Calculated properties

- Hf2ZrTiO8 [I-42m], neutral Zr-on-Hf antisite, 24-atom cell, from the pure elements: MACE-MPA-0+D3(BJ) (machine-learned potential) formation energy 0.63 eV
- half-Heusler ZrCoBi, (1 1 0) face, 8.8 Å film: r²SCAN calculated band gap 0.34 eV
- CuGaTi2O6 [R3], In substituting for Ga, 1 in 4: PBE a-axis lattice constant 5.139 Å, c-axis length 14.09 Å, average distance from the dopant site to its 6 nearest neighbors 2.173 Å, change in cell volume per atom 2.594 %
- VCo2Sn [#225]: LDA maximum spin magnetic moment on a single atom 0.896 μ_B
- Ga2AlAs3 [Imm2], (010) surface, 12.2 Å film: LDA VBM depth below vacuum 5.30 eV
- ThCo2Si2 [I4/mmm], Ga substituting for Si, 1 in 10: PBEsol (remark: doubtful: the average over energy may be far from the value at the Fermi level itself, and can even change the other way) near-EF spin polarization 16.65 %
- ordered Mg0.25Zn0.75O [#215]: PBE GH 42.12 GPa, polycrystalline Young's modulus (Hill) 113.6 GPa, E_mix (ref. ZnO and MgO, both F-43m) -9.046 meV per atom
- ordered GeS0.5Se0.5 [#6], nanosheet, 1 layer: rev-vdW-DF2 calculated band gap 1.32 eV [experiment: bulk GeS0.5Se0.5 (alloy, Pnma): band gap = 1.38 eV (polarised absorption and photoreflectance)]
- PbSiGe18 [Pm]: PBEsol mean bond length at the Si site for 4-fold coordination 2.410 Å, mean bond length at the Pb site for 4-fold coordination 2.644 Å
- Li2TaNbO6 [#38]: PBEsol wavenumber of the lowest-lying optical phonon at the Brillouin zone centre (negative if imaginary) 63.96 1/cm
- β-Si3N4, (0001) face, 7.3 Å film: LDA electron affinity 4.20 eV [experiment: Si3N4 (amorphous): electron affinity = 2 eV]
- D023 HfAl3, (1 0 0) face, 9.8 Å film: LDA calculated band gap 0.00 eV [experiment: bulk HfAl3 (I4/mmm): band gap = 0 eV (metallic, no gap)]
- Sn2Si3Ge [Cm]: PET-OMAD-S (machine-learned potential) mean atomic volume 24.7 Å³/atom
- PtNiTe2 [P-3m1], (10-10) surface, 3.6 Å film: PBE (remark: doubtful) workfunction 4.38 eV
- CsRb3H4 [Pm-3m]: PBE+D3 hole effective mass (harmonic mean over directions) 0.798 m_e, GH 7.62 GPa, polycrystalline Young's modulus (Hill) 18.28 GPa, ω_max(Γ) of the simulation cell 583.8 1/cm, E_mix (ref. RbH and CsH, both Fm-3m) 9.629 meV per atom
- ordered Ga0.5Al0.5N [#123], (1 1 0) face, 6.2 Å film: LDA VBM depth below vacuum 4.63 eV
- Hf2TiNb3N6 [#156], O dopant on a N site (site 6 of 6), 4.17% O: r²SCAN density of states within about 0.4 eV of the Fermi energy 0.305 states/eV per atom
- ordered W0.5Mo0.5O3 [#99], Ta dopant on a W site, 1 in 4: PBE (remark: doubtful: it includes the strain energy of another functional's geometry) ΔE_sub -0.78 eV
- SbSI [#62], Te dopant on an I site, 1 in 8: r²SCAN cell spin magnetic moment 1 μ_B, maximum spin magnetic moment on a single atom 0.414 μ_B
- ordered Ag2S0.5Se0.5 [#38], Sb dopant on a S site, 1 in 4: PBE (remark: doubtful) cell spin magnetic moment 0.027 μ_B, maximum spin magnetic moment on a single atom 0.003 μ_B
- In5P2As3 [R3m]: PET-MAD-S 1.6+D3(BJ) (machine-learned potential) elastic stiffness constant C44 22.55 GPa, Voigt-Reuss-Hill Poisson ratio ν_VRH 0.315, Vickers hardness (empirical model) 3.911 GPa, isotropic aggregate VP 4.250 km/s, transverse acoustic velocity vT in polycrystalline form 2.208 km/s, Debye temperature derived from elastic moduli 245.5 K
- K4ZnAs2 [#166]: MACE-MPA-0 (machine-learned potential) mean atomic volume 37.3 Å³/atom [experiment: volume = 36.67 Å³/atom (293 K, diffraction)]
- MgTa2O6 [Amm2]: MACE-MPA-0+D3(BJ) (machine-learned potential) mean atomic volume 17.2 Å³/atom [experiment: MgTa2O6 (P42/mnm): volume = 11.38 Å³/atom (diffraction)]
- PtNiGeSi [#31], (1 0 0) face, 10.7 Å film: PBEsol Fermi-level density of states 0.319 states/eV per atom